Computed values

cubic AgCo4Sn (space group #216) was studied in PBEsol (remark: without LO-TO splitting), where its top zone-centre optical mode equals 348 cm-1.

Within rVV10, triclinic AgAuN4Te2 (space group #2) (-0.75% uniaxial strain parallel to [010]) (remark: without LO-TO splitting) is found to have a top zone-centre optical mode of 2294 cm-1.

Within r2SCAN, tetragonal W2SO5 (space group #99) (+1.5% (110) biaxial strain, out-of-plane dimension fixed) (remark: without LO-TO splitting) is found to have a top zone-centre optical mode of 1045 cm-1.

Within SOGGA11, half-Heusler TiPtGe (space group #216) (remark: without LO-TO splitting) is found to have a top zone-centre optical mode of 248 cm-1.

Within PET-OMat-S (machine-learned potential), rhombohedral MgPb2Sn2Se5 (space group #160) (using the MgCd2Sn2Se5 cell parameters) (remark: without LO-TO splitting) is found to have a top zone-centre optical mode of 250 cm-1.

Within r2SCAN, Fe2P-type Pd2Ge (+3.6% shear deformation between [0001] and [11-20]) (remark: without LO-TO splitting) is found to have a top zone-centre optical mode of 244 cm-1.

tetragonal ScAlN2 (space group #141) ((110) biaxial strain, ε = -4.5%) was studied in r2SCAN (remark: without LO-TO splitting), where its top zone-centre optical mode equals 796 cm-1.

Measurements on unstrained MgV2O6 (C2/m) find a highest zone-centre phonon of 925 cm⁻¹ (powder, Raman). monoclinic MgV2O6 (space group #12) (-3.6% uniaxial strain parallel to [100]) was studied in r2SCAN (remark: doubtful: a label or description may not fit the structure that was computed; without LO-TO splitting), where its top zone-centre optical mode equals 1008 cm-1.

Experiment gives unstrained SiS2 (bulk chain structure of edge-sharing tetrahedra, Ibam) a highest zone-centre phonon of 630 cm⁻¹ (Raman). Within PBEsol+D3(BJ), orthorhombic SiS2 (space group Ibam) (+3% uniaxial strain along [100]) (remark: doubtful: it relaxed to a cell whose proportions differ from the given one's by over 8%; without LO-TO splitting) is found to have a top zone-centre optical mode of 615 cm-1.

Within r2SCAN, monoclinic La3Y3InGa2Ge3 (space group #5) (remark: without LO-TO splitting) is found to have a top zone-centre optical mode of 185 cm-1.

tetragonal GaAlN2 (space group #123) (P = 6 GPa) was studied in WC (remark: without LO-TO splitting), where its top zone-centre optical mode equals 681 cm-1.

Within r2SCAN, cubic KNaRbIrH6 (space group #216) (remark: without LO-TO splitting) is found to have a top zone-centre optical mode of 2202 cm-1.

tetragonal TiNi3In2 (space group #123) was studied in PBEsol (remark: without LO-TO splitting), where its top zone-centre optical mode equals 288 cm-1.

LT-ZrMo2O8 (-1% uniaxial strain parallel to [001]) was studied in PBEsol (remark: without LO-TO splitting), where its top zone-centre optical mode equals 1000 cm-1.

Within PBEsol, tetragonal CsKCaH4 (space group #107) (remark: without LO-TO splitting) is found to have a top zone-centre optical mode of 1156 cm-1.

Within r2SCAN, cubic ZrIrZnIn (space group #216) (remark: without LO-TO splitting) is found to have a top zone-centre optical mode of 193 cm-1.

cubic TaMn4Pt (space group #216) was studied in PET-OMat-S (machine-learned potential) (remark: without LO-TO splitting), where its top zone-centre optical mode equals 286 cm-1.

La3YBi4 (space group Cmmm) (+4.5% shear strain between [100] and [001]) was studied in PBEsol (remark: without LO-TO splitting), where its top zone-centre optical mode equals 153 cm-1.

Within PBEsol, trigonal AgIrS2 (space group #164) (using the NaIrS2 cell parameters) (remark: without LO-TO splitting) is found to have a top zone-centre optical mode of 316 cm-1.

Within PET-MAD-S 1.6 (machine-learned potential), monoclinic Cu2SnS3 (space group #9) (P = 3 GPa) (remark: without LO-TO splitting) is found to have a top zone-centre optical mode of 369 cm-1.

Within PET-MAD-S 1.6 (machine-learned potential), orthorhombic SnCGeSi5 (space group #25) (+6.75% shear deformation between [001] and [010]) (remark: without LO-TO splitting) is found to have a top zone-centre optical mode of 684 cm-1.

Within PET-OMat-S (machine-learned potential), Ga2Al5As2Sb5 (space group R3m) (-1.2% uniaxial strain along [0001]) (remark: without LO-TO splitting) is found to have a top zone-centre optical mode of 353 cm-1.

Within EAM (force field), hexagonal WCo5 (space group #189) (using the CuCo5 cell parameters) (remark: without LO-TO splitting) is found to have a top zone-centre optical mode of 336 cm-1.

Within SG4, Pb3SnS4 (space group R-3m) (at 8 GPa) (remark: without LO-TO splitting) is found to have a top zone-centre optical mode of 263 cm-1.

rhombohedral Hf2InN (space group #160) was studied in r2SCAN (remark: without LO-TO splitting), where its top zone-centre optical mode equals 516 cm-1.

Within r2SCAN, rhombohedral Ti2InN (space group #160) (remark: without LO-TO splitting) is found to have a top zone-centre optical mode of 570 cm-1.

rhombohedral Mg2Zn3S2Se3 (space group #160) was studied in r2SCAN (remark: without LO-TO splitting), where its top zone-centre optical mode equals 380 cm-1.

Within rVV10, orthorhombic TiTe3 (space group #63) (remark: without LO-TO splitting) is found to have a top zone-centre optical mode of 236 cm-1.

NbRh2Al3 (space group P4/mmm) (+2% biaxial strain in the (001) plane, other dimensions held) was studied in HSE06 (remark: without LO-TO splitting), where its top zone-centre optical mode equals 395 cm-1.

Within rVV10, rhombohedral GeSc2STe3 (space group #160) ((0001) biaxial strain, ε = +0.5%) (remark: without LO-TO splitting) is found to have a top zone-centre optical mode of 263 cm-1.

BaCaIr2Ge6 (space group Amm2) (at 9 GPa) was studied in r2SCAN (remark: without LO-TO splitting), where its top zone-centre optical mode equals 279 cm-1.

NbWSSe3 (space group P3m1) (+1.6% biaxial strain in the (0001) plane) was studied in rVV10 (remark: without LO-TO splitting), where its top zone-centre optical mode equals 350 cm-1.